Relaxed structures from a DFT study of Co on Zr's site in PbZrO3 (Pbam)

They can include metastable forms and reference structures, such as a clean host or a free molecule. Learned potentials proposed many of the starting structures, and made any amorphous part.

A periodic cell (CoO96Pb32Zr31, charge +6, atomic moments summing to 1 μB), relaxed in r2SCAN:
160
Lattice="0 11.8259 -8.2202 0 -11.8259 -8.2202 -11.8314 0 -8.2202" pbc="T T T"
Zr -10.314 -1.495 -22.542
O -9.206 0.37 -22.101
Pb -10.759 1.539 -20.871
O -10.29 3.704 -20.602
O -10.506 -1.875 -20.527
O -11.478 0.424 -19.134
O -11.419 6.246 -19.02
O -5.806 0.035 -18.843
O -11.698 -5.791 -18.583
O -8.659 -0.164 -18.612
Zr -10.226 -1.484 -18.495
Zr -7.433 1.481 -18.487
Zr -10.348 4.399 -18.473
Zr -10.406 -7.395 -18.424
O -9.102 -3.156 -18.303
O -6.165 -2.774 -18.284
O -11.671 -8.999 -18.25
O -5.752 2.851 -18.22
O -8.794 3.018 -18.233
O -11.828 3.09 -18.092
Pb -10.507 -10.219 -16.476
O -10.663 -1.104 -16.463
Pb -4.73 1.504 -16.46
O -10.09 4.821 -16.467
Pb -7.722 -7.444 -16.354
O -7.678 -4.87 -16.384
Pb -7.153 -1.475 -16.441
O -4.697 -1.187 -16.439
O -7.096 1.137 -16.423
Pb -10.566 1.533 -16.422
Pb -7.665 4.386 -16.358
O -7.689 7.066 -16.437
Pb -10.123 -4.545 -16.293
Pb -10.072 7.417 -16.336
O -10.211 -7.141 -16.182
O -8.939 -3.045 -14.752
O -3.025 -3.002 -14.691
O -5.985 -2.928 -14.603
O -11.605 2.756 -14.596
O -5.686 2.778 -14.583
O -8.681 3.102 -14.607
O -2.625 3.205 -14.558
O -8.938 8.894 -14.593
O -11.319 -9.116 -14.521
Zr -1.608 1.432 -14.468
O -8.709 -8.477 -14.429
Zr -4.519 -7.348 -14.413
Zr -7.319 -4.355 -14.382
Zr -10.314 -1.56 -14.416
Zr -4.38 -1.485 -14.357
Zr -7.485 1.414 -14.361
Zr -4.531 4.446 -14.418
Zr -7.443 -10.349 -14.33
Zr -10.424 4.461 -14.349
O -5.927 5.878 -14.255
Zr -7.332 7.391 -14.331
Co -10.406 -7.533 -14.216
O -6.12 -6.055 -14.211
O -8.951 -0.008 -14.178
O -3.038 0.105 -14.231
O -3.025 -5.849 -14.053
O -8.895 5.93 -14.08
O -5.962 -0.055 -14.011
O -2.874 5.85 -13.974
O -0.091 0.1 -13.881
O -9.379 -5.826 -13.779
Pb -1.824 4.411 -12.642
Pb -7.624 -7.39 -12.482
Pb -1.807 -7.421 -12.416
Pb -10.636 1.466 -12.403
Pb -4.781 1.482 -12.391
O -4.16 4.025 -12.352
Pb -4.733 -10.296 -12.324
O -7.181 -9.946 -12.296
O -4.309 -7.729 -12.349
O -7.653 -4.106 -12.328
O -1.608 -4.074 -12.333
O -10.452 -2.328 -12.345
O -4.49 -1.801 -12.304
O -7.256 1.815 -12.318
O -1.314 2.263 -12.336
O -10.225 4.153 -12.283
Pb -7.75 4.414 -12.338
O -7.487 7.661 -12.281
O -4.592 9.943 -12.325
Pb -4.097 -4.445 -12.225
Pb -1.221 -1.592 -12.228
Pb -7.095 -1.423 -12.2
Pb -4.209 7.482 -12.228
Pb -10.026 7.369 -12.14
Pb -7.103 10.309 -12.131
Pb -9.896 -4.472 -12.049
O -11.728 -0.058 -10.758
O -2.45 5.492 -10.797
O -8.781 -5.996 -10.739
O -2.873 -5.94 -10.643
O -5.85 0.037 -10.573
O -8.792 -0.136 -10.514
O -8.786 5.816 -10.517
O -5.792 -5.838 -10.392
O -2.685 -0.129 -10.438
O -5.658 6.053 -10.434
Zr -1.505 -10.345 -10.291
Zr -4.449 -7.406 -10.27
Zr -1.401 -4.449 -10.252
Zr -4.3 -1.417 -10.272
Zr -7.471 1.461 -10.252
Zr -4.445 4.37 -10.288
Zr -1.355 7.369 -10.341
Zr -7.268 -4.481 -10.221
Zr -10.306 -1.488 -10.213
Zr -1.487 1.566 -10.243
Zr -7.287 7.315 -10.207
O -3.217 8.539 -10.164
Zr -4.358 10.359 -10.247
O -2.805 -8.817 -10.082
O -9.179 -3.277 -10.115
O -6.11 -2.806 -10.061
O -0.299 -2.628 -10.127
O -3.174 -3.146 -10.027
O -5.798 2.894 -10.046
O -8.793 3.011 -9.993
O -0.248 9.047 -9.989
O -2.941 2.864 -9.839
Pb -4.222 -4.389 -8.26
O -1.716 7.034 -8.29
O -1.145 -10.643 -8.202
Pb -1.661 -7.371 -8.226
O -4.093 -7.08 -8.207
O -1.723 -4.841 -8.203
Pb -7.062 -1.554 -8.202
Pb -1.25 -1.503 -8.2
O -4.684 -1.152 -8.218
O -10.566 -1.127 -8.197
O -1.105 1.059 -8.246
O -7.276 1.205 -8.167
Pb -4.703 1.556 -8.224
Pb -1.706 4.382 -8.201
O -4.132 4.816 -8.25
Pb -4.159 7.434 -8.182
Pb -1.236 10.253 -8.194
O -0.035 -3.038 -6.528
O -6 -2.911 -6.479
O -3.072 -3.069 -6.406
O -5.787 2.831 -6.388
O -2.776 3.064 -6.388
O -0.122 9.027 -6.393
Zr -1.521 -4.348 -6.154
Zr -1.528 1.433 -6.166
Zr -1.429 7.384 -6.177
Zr -4.422 -1.45 -6.146
O -3.003 0.021 -6.009
O -0.083 5.845 -6.038
O -6.051 -0.045 -5.852
O -0.156 -6.588 -5.705
O -0.014 -0.139 -5.721
O -1.592 -4.065 -4.13
O -1.326 1.793 -4.125
Pb -1.267 -1.416 -4.022
O -2.803 -0.146 -2.197

A periodic cell (CoO96Pb32Zr31, charge +6, atomic moments summing to 1 μB), relaxed in r2SCAN:
160
Lattice="0 11.8259 -8.2202 0 -11.8259 -8.2202 -11.8314 0 -8.2202" pbc="T T T"
Zr -10.321 -1.461 -22.556
O -9.177 0.418 -22.033
Pb -10.826 1.569 -20.931
O -10.322 3.77 -20.665
O -10.485 -1.874 -20.53
O -11.395 0.429 -19.089
O -5.835 0.135 -18.956
O -11.368 6.258 -19.003
O -11.732 -5.802 -18.553
O -8.595 -0.171 -18.604
Zr -10.216 -1.429 -18.518
Zr -7.412 1.546 -18.5
Zr -10.371 4.356 -18.468
O -9.117 -3.145 -18.268
O -6.18 -2.735 -18.316
O -11.704 -8.959 -18.227
O -8.899 2.937 -18.158
O -5.823 2.934 -18.106
Pb -10.571 -10.177 -16.469
Pb -7.689 -7.406 -16.521
Pb -7.182 -1.428 -16.509
O -10.649 -1.096 -16.476
O -4.769 -1.137 -16.463
Pb -10.574 1.486 -16.473
O -10.11 4.87 -16.505
O -7.706 7.086 -16.482
O -7.634 -4.861 -16.363
Pb -10.105 -4.535 -16.411
O -7.137 1.142 -16.442
Pb -4.719 1.544 -16.432
Pb -7.615 4.394 -16.365
Pb -10.12 7.44 -16.287
O -10.175 -7.076 -16.162
O -3.008 -2.946 -14.769
O -8.95 -3.059 -14.725
O -11.432 -9.006 -14.598
O -5.937 -3.021 -14.573
O -11.619 2.777 -14.624
O -5.699 2.772 -14.596
O -8.648 3.165 -14.577
O -8.941 8.895 -14.574
O -8.716 -8.398 -14.461
Zr -1.655 1.431 -14.462
O -2.682 3.188 -14.547
Zr -7.405 -10.337 -14.358
Zr -1.466 -4.428 -14.377
Zr -7.364 -4.339 -14.377
Zr -10.335 -1.552 -14.438
Zr -4.417 -1.492 -14.369
Zr -7.488 1.42 -14.375
Zr -10.46 4.484 -14.401
Zr -4.489 4.465 -14.388
Zr -7.345 7.399 -14.364
Co -10.45 -7.387 -14.348
Zr -4.553 -7.383 -14.347
O -3.08 0.091 -14.279
O -6.043 5.802 -14.285
O -8.985 0.022 -14.176
O -3.128 -5.792 -14.086
O -8.963 5.992 -14.133
O -5.997 -0.053 -14.016
O -0.036 0.079 -14.023
O -3.011 5.963 -14.032
O -6.396 -6.266 -13.892
O -9.353 -5.834 -13.759
Pb -7.923 -7.39 -12.691
Pb -7.685 4.431 -12.487
Pb -1.666 4.429 -12.536
Pb -1.827 -7.441 -12.362
O -10.485 -2.292 -12.367
Pb -10.645 1.432 -12.442
Pb -4.799 1.53 -12.404
O -1.282 1.912 -12.386
O -7.304 -9.476 -12.295
O -4.267 -7.758 -12.324
O -7.722 -4.069 -12.32
O -1.645 -4.024 -12.329
O -4.458 -1.782 -12.312
O -7.265 1.853 -12.319
O -4.358 4.098 -12.325
O -10.249 4.19 -12.33
O -7.567 7.621 -12.295
O -4.586 10.001 -12.333
Pb -4.141 -4.436 -12.166
Pb -1.233 -1.584 -12.237
Pb -7.134 -1.386 -12.183
Pb -10.026 7.442 -12.231
Pb -4.095 7.358 -12.234
Pb -7.09 10.315 -12.186
Pb -9.941 -4.415 -12.071
O -8.596 -6.257 -10.968
O -11.718 -0.045 -10.764
O -2.884 -5.921 -10.665
O -5.872 0.043 -10.576
O -8.772 -0.17 -10.549
O -2.832 5.841 -10.545
O -5.755 -5.799 -10.418
O -2.714 -0.137 -10.411
O -8.815 5.818 -10.395
O -5.79 6.022 -10.407
Zr -1.508 -10.33 -10.288
Zr -7.248 -4.475 -10.253
Zr -1.412 -4.443 -10.265
Zr -4.317 -1.414 -10.274
Zr -7.484 1.475 -10.255
Zr -1.506 1.542 -10.297
Zr -10.411 4.439 -10.33
Zr -4.483 4.445 -10.292
Zr -1.374 7.384 -10.304
Zr -4.374 10.384 -10.274
Zr -4.454 -7.405 -10.246
O -9.243 -3.393 -10.167
Zr -10.326 -1.486 -10.22
Zr -7.319 7.349 -10.232
O -2.821 -8.812 -10.111
O -6.151 -2.795 -10.107
O -0.296 -2.623 -10.137
O -3.135 8.706 -10.106
O -3.196 -3.141 -10.019
O -5.848 2.884 -9.978
O -8.848 2.989 -9.965
O -0.049 3.115 -9.958
O -0.268 9.089 -10.015
O -2.926 2.927 -9.936
O -1.13 1.08 -8.265
Pb -4.663 1.618 -8.277
O -1.657 7.082 -8.254
O -1.181 -10.656 -8.227
Pb -1.604 -7.377 -8.164
O -4.083 -7.066 -8.214
O -1.74 -4.825 -8.219
Pb -4.155 -4.43 -8.192
Pb -7.057 -1.541 -8.202
Pb -1.272 -1.547 -8.212
O -10.497 -1.192 -8.212
O -4.723 -1.145 -8.203
Pb -1.806 4.398 -8.203
O -4.254 4.751 -8.172
Pb -4.109 7.443 -8.242
Pb -1.284 10.246 -8.168
O -7.345 1.18 -8.146
O -0.052 -3.006 -6.553
O -3.01 -3.035 -6.402
O -6.016 -2.888 -6.43
O -5.765 2.796 -6.425
O -2.815 3.082 -6.383
O -0.121 9.028 -6.361
Zr -1.405 -4.473 -6.162
Zr -4.358 -1.523 -6.151
Zr -1.524 1.448 -6.193
O -0.119 5.859 -6.051
O -0.133 -6.32 -6.004
O -3.051 0.076 -5.974
O -0.031 -0.12 -5.736
O -6.084 0.02 -5.728
Pb -4.552 1.423 -4.172
O -1.568 -4.129 -4.131
O -1.338 1.817 -4.142
Pb -1.279 -1.45 -4.005
O -2.854 -0.081 -2.268

A periodic cell (CoO48Pb16Zr15, charge -5), relaxed in r2SCAN with forces of up to 0.12 eV/Å left:
80
Lattice="-5.9157 0 8.2202 5.9157 0 8.2202 0 11.8259 0" pbc="T T T"
O -0.13 5.886 1.378
O -0.036 8.816 1.785
O 0.12 2.71 1.952
Zr -1.406 7.337 2.074
O -0.1 11.633 2.177
Co 0.649 5.151 2.859
Pb 1.286 1.827 3.755
Pb -1.515 4.534 4.035
O -1.203 1.516 4.106
O 1.575 4.09 4.148
O -1.6 7.735 4.124
O 1.292 10.193 4.104
Pb -1.158 10.62 4.114
Pb 1.347 7.195 4.18
O -3.001 5.945 5.817
O 2.915 5.924 5.768
O 0.017 5.967 6.039
O -2.895 11.76 5.974
O 3.094 11.752 5.955
Zr -1.534 1.519 6.147
Zr 1.602 10.404 6.123
O -0.06 11.714 6.07
Zr 4.401 1.538 6.183
O -3.032 2.842 6.18
Zr 1.435 4.459 6.24
Zr -1.479 7.426 6.226
Zr -4.336 10.352 6.225
O 2.979 2.974 6.265
O -3.08 8.776 6.294
O 0.092 2.879 6.407
O 2.843 8.807 6.452
O -0.088 8.942 6.458
Pb 1.214 1.599 8.14
O -4.08 4.478 8.103
Pb -1.107 10.377 8.056
O 4.507 1.122 8.208
O -1.219 1.154 8.218
Pb 4.444 4.616 8.161
O 1.789 4.752 8.227
O 3.978 7.034 8.2
O -1.664 7.106 8.218
Pb 1.658 7.481 8.212
O -4.646 10.592 8.226
O 1.31 10.709 8.236
Pb -4.452 2.117 8.4
Pb 4.815 10.402 8.365
Pb -1.858 4.531 8.607
Pb -4.25 7.033 8.569
O 0.178 2.832 9.929
O -0.082 9.005 9.932
O 2.79 8.667 10.111
Zr 4.354 1.479 10.216
O -2.75 2.923 10.2
O 3.045 3.002 10.179
O -3.058 8.731 10.161
Zr -1.427 1.395 10.299
Zr 1.448 4.442 10.295
O -2.785 5.87 10.324
O 0.099 5.982 10.283
Zr -1.371 7.47 10.315
Zr -4.305 10.336 10.286
Zr 1.555 10.355 10.288
O -2.896 11.792 10.429
O 3.009 11.738 10.526
O 3.018 5.823 10.723
O 0.086 11.807 10.664
Pb -2.033 4.425 12.09
O -1.208 1.82 12.337
O 1.206 4.085 12.304
Pb 1.845 7.483 12.327
O -1.329 7.638 12.347
O 1.321 9.948 12.346
Pb 1.243 1.537 12.445
Pb -1.108 10.371 12.518
O 0.055 0.023 14.017
Zr 1.441 4.496 14.29
Zr -1.481 7.423 14.376
O -0.056 5.909 14.562
O -0.213 9.052 14.575
O 0.062 2.914 14.733

A periodic cell (CoO48Pb16Zr15, charge -4, atomic moments summing to 1.2 μB), relaxed in r2SCAN with forces of up to 0.12 eV/Å left:
80
Lattice="-5.9157 0 8.2202 5.9157 0 8.2202 0 11.8259 0" pbc="T T T"
Co 0.749 4.194 1.115
O -0.104 8.915 1.821
Zr -1.438 7.423 2.045
O 0.01 2.88 2.265
O -0.122 5.856 2.3
O -0.049 11.766 2.321
Pb 1.476 1.976 3.734
Pb -1.467 4.386 3.712
Pb 1.533 6.693 3.767
O -1.562 1.62 4.146
O -1.635 7.768 4.117
O 1.258 10.027 4.13
Pb -1.122 10.522 4.107
O 1.658 4.295 4.199
O -3.041 5.982 5.776
O -0.048 5.842 5.945
O 2.868 5.985 5.939
O -0.163 11.629 5.992
O -2.988 0.004 6.11
Zr -1.42 7.32 6.141
Zr 1.551 10.316 6.129
O 2.918 11.813 6.105
Zr 4.364 1.44 6.175
Zr -1.541 1.514 6.158
Zr -4.431 4.468 6.157
Zr -4.336 10.362 6.178
O 0.164 2.759 6.305
O 3.05 2.988 6.257
Zr 1.4 4.405 6.259
O -3.024 8.787 6.434
O -0.041 8.833 6.517
O 2.924 8.835 6.521
O -2.923 2.976 6.588
Pb 1.26 1.444 8.137
Pb 4.435 4.484 8.071
Pb 1.756 7.407 8.12
Pb -1.167 10.31 8.054
Pb 4.826 10.294 8.11
O -1.117 1.142 8.245
O 4.685 1.333 8.232
Pb -4.641 1.842 8.18
O -4.053 5.052 8.155
O -1.708 7.024 8.217
O 4.211 7.013 8.248
Pb -4.165 7.552 8.195
O 1.218 10.74 8.219
O 1.573 4.693 8.265
O -4.626 10.48 8.253
Pb -1.915 4.554 8.664
O -0.073 8.966 9.918
O 2.781 8.709 10.023
O -3.065 8.728 10.088
O 0.272 2.703 10.191
O 3.184 3.135 10.152
O 2.891 0.016 10.341
Zr -1.438 1.34 10.271
Zr 4.355 1.421 10.271
Zr 1.456 4.426 10.287
Zr -1.359 7.442 10.303
Zr -4.351 10.337 10.31
Zr 1.536 10.328 10.265
O -2.76 2.889 10.371
O 0.082 5.939 10.423
O -2.913 11.754 10.461
O -2.718 5.861 10.592
O 2.953 5.899 10.679
O -0.015 11.682 10.67
Pb -1.909 4.345 12.198
Pb 1.809 7.323 12.286
O -1.373 7.747 12.341
O 1.332 9.969 12.349
O -1.251 1.612 12.365
Pb 1.207 1.652 12.36
O 1.557 4.062 12.359
Pb -1.129 10.384 12.37
O -0.132 11.609 14.218
Zr -1.462 7.346 14.332
O -0.109 5.771 14.361
O 0.214 2.715 14.452
O -0.07 8.846 14.712

A periodic cell (CoO48Pb16Zr15, charge +7, atomic moments summing to 3.6 μB), relaxed in r2SCAN with forces of up to 0.16 eV/Å left:
80
Lattice="-5.9157 0 8.2202 5.9157 0 8.2202 0 11.8259 0" pbc="T T T"
O -0.019 8.846 1.655
O 0.446 2.884 1.814
Co 1.408 4.418 2.14
Zr -1.46 7.46 2.052
O -0.311 5.382 2.377
O -0.041 0.056 2.529
Pb -1.843 4.444 3.717
Pb 1.231 1.576 3.857
O 1.491 4.015 3.945
O -1.36 2.311 4.103
O -1.682 7.765 4.088
O 1.419 9.538 4.058
Pb -1.302 10.349 4.237
Pb 1.959 7.391 4.4
O 0.153 0.152 5.608
O -2.445 5.448 5.59
O 3.13 5.808 5.66
O 0.456 6.339 5.673
O -2.744 11.692 5.926
O 3.117 11.665 5.95
Zr 4.362 1.513 6.131
Zr -1.368 7.38 6.102
Zr 1.518 10.396 6.142
Zr -1.512 1.551 6.162
Zr 1.474 4.419 6.171
Zr -4.339 10.39 6.168
O 2.95 2.987 6.264
O 2.677 8.56 6.269
O -0.323 9.134 6.32
O -3.248 8.537 6.359
O 0.004 3.049 6.512
O -3.023 2.869 6.68
O -1.223 1.131 8.191
O 4.688 1.274 8.24
Pb -4.686 1.625 8.16
Pb 1.203 1.579 8.163
Pb -1.704 4.37 8.247
O 1.683 4.819 8.174
O -1.766 6.909 8.16
O 4.206 6.988 8.199
Pb 1.742 7.465 8.188
Pb -1.259 10.33 8.208
Pb 4.727 10.322 8.152
O 1.238 10.636 8.153
O -4.685 10.79 8.224
Pb 4.402 4.445 8.34
Pb -4.171 7.358 8.351
O -4.322 4.855 8.589
O -3.007 8.852 9.841
O 0.158 2.814 9.971
O 2.908 8.797 9.992
O -0.042 8.864 9.996
O 3.251 3.242 10.123
Zr 4.335 1.425 10.244
O -2.848 3.414 10.185
Zr 1.311 4.486 10.2
Zr -1.415 7.475 10.234
Zr -1.497 1.392 10.269
Zr -4.389 10.324 10.264
Zr 1.526 10.355 10.253
O 2.88 0.108 10.441
O -0.3 5.721 10.444
O -3.118 0.149 10.572
O 2.923 5.906 10.647
O -0.07 11.798 10.577
O -3.497 6.109 10.842
Pb -1.888 4.389 12.09
Pb 1.177 1.429 12.281
O -1.305 1.918 12.297
O 1.609 4.049 12.29
O -1.706 7.722 12.299
O 1.448 9.999 12.315
Pb 1.756 7.545 12.399
Pb -1.231 10.369 12.525
O 0.091 0.059 14.037
Zr 1.486 4.357 14.255
O 0.326 6.052 14.33
Zr -1.272 7.303 14.42
O -0.242 9.075 14.54
O 0.113 2.924 14.653

A periodic cell (CoO48Pb16Zr15, charge +6, atomic moments summing to 2.8 μB), relaxed in r2SCAN with forces of up to 0.19 eV/Å left:
80
Lattice="-5.9157 0 8.2202 5.9157 0 8.2202 0 11.8259 0" pbc="T T T"
O -0.065 8.895 1.688
O 0.457 2.882 1.799
Co 1.426 4.393 2.138
Zr -1.469 7.462 2.058
O -0.319 5.393 2.351
O -0.041 0.059 2.548
Pb -1.829 4.444 3.711
Pb 1.267 1.567 3.896
O 1.488 4.063 3.924
O -1.362 2.3 4.102
O -1.669 7.765 4.082
O 1.402 9.543 4.067
Pb -1.305 10.354 4.241
Pb 1.961 7.376 4.404
O 0.123 0.118 5.628
O -2.461 5.451 5.584
O 3.085 5.867 5.718
O 0.424 6.331 5.673
O -2.779 11.714 5.915
O 3.092 11.685 5.95
Zr 4.36 1.493 6.138
Zr -1.39 7.387 6.115
Zr 1.513 10.391 6.149
Zr -1.503 1.539 6.159
O 2.996 3.022 6.205
Zr 1.486 4.435 6.154
Zr -4.329 10.374 6.165
O -3.216 8.578 6.284
O 2.691 8.595 6.292
O -0.31 9.115 6.343
O 0.034 3.023 6.494
O -3.017 2.856 6.676
O -1.219 1.137 8.19
O 4.691 1.28 8.247
Pb -4.678 1.634 8.153
Pb 1.181 1.584 8.177
O 1.707 4.792 8.165
O -1.79 6.92 8.155
O 4.219 6.991 8.202
Pb 1.748 7.458 8.179
Pb -1.266 10.321 8.23
Pb 4.729 10.316 8.155
O 1.24 10.639 8.157
O -4.691 10.784 8.219
Pb -1.736 4.363 8.292
Pb 4.416 4.434 8.347
Pb -4.219 7.352 8.38
O -4.31 4.811 8.599
O -2.994 8.899 9.853
O 0.138 2.837 9.97
O 2.876 8.783 10.004
O -0.067 8.885 9.98
O 3.269 3.237 10.119
O -2.829 3.364 10.2
Zr 1.324 4.496 10.195
Zr -1.432 7.47 10.226
Zr 1.514 10.358 10.244
Zr -1.521 1.407 10.281
Zr 4.346 1.408 10.254
Zr -4.389 10.327 10.272
O 2.888 0.094 10.446
O -0.229 5.781 10.362
O -3.105 0.132 10.545
O -0.067 11.802 10.547
O 2.92 5.909 10.655
O -3.495 6.167 10.794
Pb -1.787 4.363 12.168
Pb 1.177 1.407 12.296
O -1.288 1.849 12.306
O 1.597 4.039 12.288
O -1.682 7.725 12.295
O 1.392 10.01 12.306
Pb 1.758 7.55 12.388
Pb -1.225 10.352 12.505
O 0.077 0.047 14.045
Zr 1.499 4.356 14.258
O 0.295 6.027 14.329
Zr -1.292 7.3 14.411
O -0.24 9.072 14.542
O 0.131 2.904 14.639

A periodic cell (CoO48Pb16Zr15, charge +6, atomic moments summing to 4.8 μB), relaxed in r2SCAN with forces of up to 0.13 eV/Å left:
80
Lattice="-5.9157 0 8.2202 5.9157 0 8.2202 0 11.8259 0" pbc="T T T"
O -0.088 8.932 1.771
O 0.394 2.783 1.869
Zr -1.444 7.418 2.059
O -0.371 5.472 2.461
O -0.091 0.077 2.576
Pb 1.087 1.569 3.725
Pb -1.872 4.48 3.717
O -1.31 2.321 4.098
O -1.701 7.813 4.083
O 1.427 9.516 4.08
O 1.639 3.589 4.175
Pb -1.352 10.317 4.202
Pb 1.966 7.35 4.429
O 0.348 0.324 5.444
O -2.471 5.524 5.591
O 0.419 6.294 5.647
O 3.085 5.822 5.756
O 3.179 11.627 6.001
O -2.668 11.671 5.959
Zr -1.366 7.4 6.095
Zr 1.557 10.388 6.114
Zr 4.385 1.496 6.151
Zr -1.504 1.587 6.163
Zr 1.488 4.381 6.177
Zr -4.307 10.41 6.166
O -3.213 8.576 6.307
O 2.694 8.604 6.297
O -0.325 9.193 6.273
O 3.02 2.984 6.509
O -2.97 2.889 6.577
O -0.023 3.076 6.623
Pb -4.647 1.588 8.15
O -1.774 6.984 8.145
Pb 4.717 10.312 8.131
O 1.203 10.655 8.119
O -1.247 1.1 8.194
O 4.715 1.207 8.24
Pb 1.203 1.559 8.214
Pb -1.708 4.384 8.218
Pb 4.257 4.412 8.211
O 1.72 4.807 8.209
O 4.224 7.038 8.201
Pb -4.186 7.458 8.217
Pb 1.771 7.471 8.23
Pb -1.251 10.332 8.21
O -4.648 10.682 8.244
O -4.275 4.798 8.396
O -2.996 8.903 9.903
O 0.168 2.789 10.048
O 2.876 8.797 9.994
O -0.043 8.854 10.009
O 3.238 3.246 10.104
O -2.734 3.275 10.095
Zr 4.309 1.465 10.195
Co -4.487 4.408 10.175
Zr 1.304 4.511 10.215
Zr -1.432 7.479 10.224
Zr 1.511 10.365 10.239
Zr -1.552 1.456 10.273
Zr -4.419 10.277 10.289
O 2.846 0.128 10.385
O -0.282 5.756 10.356
O -0.125 11.759 10.546
O 2.841 5.969 10.648
O -3.299 0.319 10.765
O -3.513 6.007 10.902
Pb -1.844 4.365 12.103
Pb 1.155 1.468 12.231
O -1.304 1.837 12.325
O 1.661 4.053 12.289
O -1.711 7.696 12.302
O 1.46 10.049 12.306
Pb 1.748 7.555 12.36
Pb -1.193 10.38 12.507
O 0.127 0.054 14.074
Zr 1.481 4.37 14.297
O 0.307 6.067 14.304
Zr -1.285 7.31 14.404
O -0.21 9.065 14.527
O 0.11 2.936 14.62

A periodic cell (CoO48Pb16Zr15, charge +7), relaxed in HSE06 with forces of up to 0.10 eV/Å left:
80
Lattice="-5.9157 0 8.2202 5.9157 0 8.2202 0 11.8259 0" pbc="T T T"
O -0.081 8.94 1.773
O 0.499 2.718 1.903
Co 1.39 4.314 2.227
O -0.206 5.18 2.476
O -0.111 0.075 2.557
Pb 1.078 1.524 3.7
Pb -1.878 4.435 3.724
O 1.554 3.66 4.005
O -1.378 2.333 4.105
O -1.663 7.803 4.057
O 1.491 9.453 4.079
Pb -1.348 10.372 4.224
Pb 1.972 7.33 4.398
O 0.356 0.35 5.39
O -2.473 5.534 5.51
O 0.449 6.329 5.623
O 3.069 5.872 5.726
Zr -1.377 7.388 6.031
O 3.175 11.634 5.999
O -2.676 11.726 5.955
Zr 1.578 10.364 6.12
Zr 4.367 1.511 6.15
Zr -1.485 1.648 6.183
Zr 1.5 4.397 6.198
Zr -4.276 10.412 6.171
O 3.015 3.018 6.31
O -3.186 8.562 6.269
O 2.724 8.631 6.333
O -0.307 9.161 6.289
O 0.044 3.047 6.558
O -2.9 3.024 6.661
Pb -4.656 1.592 8.145
O -1.83 6.796 8.146
Pb 4.784 10.373 8.078
O 1.197 10.642 8.103
O -1.226 1.138 8.19
O 4.699 1.289 8.233
Pb 1.164 1.609 8.21
O 1.741 4.783 8.187
O 4.259 7.017 8.206
Pb 1.718 7.496 8.152
Pb -1.232 10.338 8.192
O -4.621 10.659 8.239
Pb -2.058 4.474 8.35
Pb 4.292 4.465 8.345
Pb -4.271 7.338 8.298
O -4.289 4.802 8.46
O -2.988 8.861 9.88
O 0.144 2.816 10.047
O 2.838 8.803 9.952
O -0.06 8.855 9.967
O 3.22 3.218 10.119
O -2.789 3.353 10.146
Zr 4.274 1.44 10.197
Zr 1.294 4.501 10.211
Zr 4.355 7.557 10.24
Zr 1.469 10.4 10.24
Zr -1.517 1.43 10.295
Zr -1.42 7.486 10.255
Zr -4.405 10.227 10.268
O 2.855 0.095 10.378
O -0.23 5.79 10.38
O -0.138 11.763 10.498
O 3.023 5.871 10.606
O -3.312 0.348 10.779
O -3.498 5.99 10.927
Pb -1.78 4.412 12.179
Pb 1.136 1.513 12.315
O -1.275 1.8 12.314
O 1.626 4.072 12.287
O -1.713 7.686 12.293
O 1.481 10.041 12.296
Pb 1.739 7.59 12.443
Pb -1.191 10.389 12.572
O 0.113 0.021 14.1
Zr 1.449 4.393 14.288
O 0.289 6.074 14.292
Zr -1.301 7.328 14.416
O 0.163 2.9 14.54
O -0.205 9.062 14.484

A periodic cell (CoO48Pb16Zr15, charge +6, net moment 1 μB), relaxed in HSE06:
80
Lattice="-5.9157 0 8.2202 5.9157 0 8.2202 0 11.8259 0" pbc="T T T"
O -0.084 8.929 1.763
O 0.5 2.711 1.897
Co 1.396 4.282 2.227
O -0.114 0.069 2.525
O -0.243 5.17 2.481
Pb 1.045 1.527 3.695
Pb -1.904 4.434 3.746
O 1.52 3.653 4.011
O -1.337 2.303 4.069
O -1.663 7.792 4.061
O 1.451 9.448 4.086
Pb -1.312 10.318 4.238
Pb 1.977 7.329 4.395
O 0.379 0.306 5.352
O -2.457 5.533 5.562
O 0.453 6.34 5.637
O 3.061 5.861 5.728
O 3.175 11.641 6.019
O -2.646 11.668 5.964
Zr -1.367 7.396 6.083
Zr 1.583 10.38 6.116
Zr 4.357 1.514 6.163
Zr -1.499 1.622 6.154
Zr -4.436 4.407 6.183
Zr 1.492 4.389 6.197
O -3.213 8.561 6.241
Zr -4.277 10.411 6.171
O 3.012 3.021 6.313
O 2.707 8.625 6.322
O -0.321 9.188 6.273
O -2.956 2.888 6.488
O 0.049 3.015 6.514
Pb -4.643 1.612 8.124
O -1.771 7.012 8.149
Pb 4.799 10.352 8.085
O 1.183 10.654 8.098
O -1.263 1.187 8.206
O 4.704 1.323 8.233
Pb 1.126 1.615 8.242
O 1.71 4.766 8.19
O 4.234 7.026 8.2
Pb 1.747 7.495 8.164
Pb -1.233 10.341 8.208
O -4.613 10.644 8.241
Pb -1.85 4.396 8.314
O -4.261 4.733 8.346
Pb -4.195 7.325 8.31
Pb 4.289 4.461 8.36
O -2.996 8.882 9.931
O 2.851 8.823 9.959
O -0.048 8.875 9.982
O 0.139 2.826 10.091
O 3.218 3.218 10.113
Zr 4.265 1.435 10.195
O -2.82 3.31 10.198
Zr 1.303 4.515 10.231
Zr -1.404 7.502 10.221
Zr 1.461 10.417 10.246
Zr -1.567 1.456 10.317
Zr 4.359 7.55 10.255
Zr -4.415 10.238 10.281
O 2.825 0.122 10.353
O -0.23 5.801 10.385
O -0.174 11.754 10.473
O 3.006 5.883 10.588
O -3.325 0.328 10.8
O -3.514 5.981 10.915
Pb -1.8 4.404 12.158
Pb 1.135 1.606 12.347
O -1.275 1.784 12.33
O 1.7 4.096 12.293
O -1.731 7.686 12.296
O 1.429 10.058 12.298
Pb 1.747 7.578 12.46
Pb -1.165 10.407 12.545
O 0.12 0.034 14.129
O 0.29 6.089 14.261
Zr -1.294 7.324 14.404
O 0.148 2.92 14.524
O -0.213 9.062 14.498
